Simulation summary

DFT-r2SCAN gives TaVO5 [#10] an average volume per atom of 12.6 Å^3/atom. Experiment gives TaVO5 (Pnma) a volume of 16.19 Å³/atom (diffraction).